Simulation summary

- H2 I1 Na2 Sb1 (Pm, no. 6): MACE-MPA-0 (machine-learned potential) (remark: doubtful: it relaxed to a cell whose proportions differ from the given one's by over 8%) average volume per atom 24.9 Å3/atom
- Zr3Ge3N8 (Imm2), +1% uniaxial strain along [001]: HSE06@PBE calculated minimum direct energy gap 2.129 eV
- Al5 As2 C6 Ga5 (P3m1, no. 156): MACE-MPA-0 (machine-learned potential) stiffness matrix element C44 34.15 GPa
- zinc-blende AlAs (F-43m), +1.5% shear strain between [001] and [110]: PBE static k value 11.6 [observed: unstrained AlAs (F-43m): static permittivity 10.06 (300 K, derived from the measured refractive index)]
- O6 Pb1 Sr1 Ti2 (P4/mmm, no. 123), -2% biaxial strain in the (001) plane: r2SCAN lattice parameter a 3.847 Å, c lattice constant 7.977 Å, crystal density 6.844 g/cm^3, average nearest-neighbor distance 2.097 Å, shortest center-to-vertex distance in the Pb coordination polyhedron 2.720 Å, d_max from Pb to its first coordination shell 2.801 Å
- Co (Fm3̄m, no. 225): PBEsol stiffness matrix element C12 199.2 GPa, stiffness matrix element C44 165.5 GPa, maximum local spin moment 1.618 μB [observed: C12 160 GPa (298 K), C44 92 GPa (298 K); Co (cubic close-packed (fcc), nanocrystalline, Fm-3m): ordered moment 1.8 μB (film, 21.6 nm, for Co, 300 K, SQUID magnetometry)]
- CaSn2ZnSe4 (P4mm), at 4 GPa: rev-vdW-DF2 mean density of states in a window of roughly ±0.2 eV centred on EF 0.215 states/eV per atom
- As1 B4 P2 Sb1 (Pmm2, no. 25), +1% uniaxial strain along [001]: MACE-MPA-0 (machine-learned potential) (remark: without LO-TO splitting) top zone-centre optical mode 546 cm-1
- Ga1 Si1 Ti2 (P6₃/mmc, no. 194): PBE formation energy -0.31 eV/atom
- K2PtCl6-type Rb₂HfCl₆: r2SCAN average volume per atom 29.4 Å3/atom
- Mg3 Se1 Te2 (P3m1, no. 156), -1% biaxial strain in the (0001) plane: PBEsol calculated minimum direct energy gap 1.768 eV
- C2 Mo1 Si1 (P3m1, no. 156): optB86b-vdW mean density of states in a window of roughly ±0.4 eV centred on EF 0.431 states/eV per atom